Calculated properties

With PET-OMat-S (machine-learned potential), we obtain for hexagonal MoNi2Cu (space group P-6m2) a mean atomic volume of 12.5 Å³ per atom. With PBEsol, we obtain for tetragonal ZrTaCN (space group P4/mmm) (ε_[001] = +1.6%, uniaxial) a mean atomic volume of 11.5 Å³ per atom. With r2SCAN, we obtain for tetragonal Al3As2Sb (space group I-4m2) (I-4m2-ordered) a mean atomic volume of 25.0 Å³ per atom. Calculations on hexagonal Ir2Si (space group P63/mmc) (under 20 GPa) with PBEsol yield a mean atomic volume of 12.8 Å³ per atom. Calculations on rhombohedral sodium hydrogen difluoride (NaHF2) (space group R-3m) with PBE+D3(BJ) yield a mean atomic volume of 12.3 Å³ per atom. In experiments on it, the volume is 11.98 Å³/atom (diffraction). Calculations on MoVTe4 (space group P-6m2) (-0.75% biaxial strain in the (0001) plane) with rev-vdW-DF2 yield a mean atomic volume of 25.0 Å³ per atom. With PBE+D3(BJ), we obtain for trigonal tellurium (space group P3121) (+1% biaxial strain parallel to (0001)) a mean atomic volume of 32.4 Å³ per atom. When unstrained Te (P3121) is measured, the volume is 34.00 Å³/atom (diffraction). Calculations on cubic Cr3AsF12 (space group Im-3m) with PBE+U yield a mean atomic volume of 15.3 Å³ per atom.